{"compound": "calcite-type manganese carbonate", "experimental value": "C33 = 133 GPa (Brillouin scattering), C44 = 44.5 GPa (Brillouin scattering), C66 = 66 GPa (Brillouin scattering)", "method": "r²SCANh", "C33 [GPa]": 130, "C44 [GPa]": 44.2, "C66 [GPa]": 64.1}
{"compound": "Ca(OH)2", "space_group": "P-3m1", "experimental value": "C33 = 33.6 GPa (single crystal, Brillouin scattering), C44 = 11.4 GPa (single crystal, Brillouin scattering), C66 = 31.55 GPa (portlandite)", "method": "rev-vdW-DF2", "C33 [GPa]": 46.8, "C44 [GPa]": 12.6, "C66 [GPa]": 36.4}
{"compound": "rock-salt CaO", "space_group": "Fm-3m", "experimental value": "C44 = 80.6 GPa (cubic)", "method": "r²SCANh", "C33 [GPa]": 236, "C44 [GPa]": 80.9, "C66 [GPa]": 80.9}
{"compound": "spinel zinc ferrite", "space_group": "Fd-3m", "experimental value": "C44 = 75.9 GPa (single crystal, 0 K, ultrasound velocity)", "method": "BEEF-vdW", "C33 [GPa]": 203, "C44 [GPa]": 78.0, "C66 [GPa]": 78.0}
{"compound": "orthorhombic perovskite lanthanum gallate", "method": "optB86b-vdW", "C33 [GPa]": 290, "C44 [GPa]": 93.1, "C66 [GPa]": 96.2}
{"compound": "LiCrGe2O6", "space_group": "P21/c", "method": "BLYP", "C33 [GPa]": 137, "C44 [GPa]": 55.8, "C66 [GPa]": 62.9}
{"compound": "wurtzite cadmium sulphide", "experimental value": "C33 = 93.61 GPa (hexagonal, single crystal, 298 K), C44 = 15 GPa (wurtzite, 300 K), C66 = 16.05 GPa (hexagonal, single crystal)", "method": "optB88-vdW", "C33 [GPa]": 87.4, "C44 [GPa]": 13.3, "C66 [GPa]": 14.6}
{"compound": "Al (aluminum)", "experimental value": "C44 = 28.5 GPa (single crystal, 293 K, ultrasonic)", "method": "vdW-DF2", "C33 [GPa]": 84.2, "C44 [GPa]": 20.0, "C66 [GPa]": 20.0}
{"compound": "hexagonal titanium gallium nitride Ti2GaN", "space_group": "P63/mmc", "method": "BEEF-vdW", "C33 [GPa]": 276, "C44 [GPa]": 120, "C66 [GPa]": 110}
{"compound": "Er", "space_group": "P63/mmc", "experimental value": "C33 = 85.54 GPa (hexagonal, single crystal, 298 K), C44 = 27.53 GPa (hcp, 300 K)", "method": "revPBE", "C33 [GPa]": 84.6, "C44 [GPa]": 27.8, "C66 [GPa]": 28.0}
{"compound": "cubic potassium manganese fluoride", "experimental value": "C44 = 25.6 GPa (perovskite, single crystal, 298 K, Brillouin light scattering)", "method": "r²SCAN+rVV10", "C33 [GPa]": 133, "C44 [GPa]": 25.1, "C66 [GPa]": 25.1}
{"compound": "cubic C (carbon)", "space_group": "Fd-3m", "experimental value": "C44 = 578 GPa (single crystal, 300 K)", "method": "DFT-PBEsol", "C33 [GPa]": 1071, "C44 [GPa]": 574, "C66 [GPa]": 574}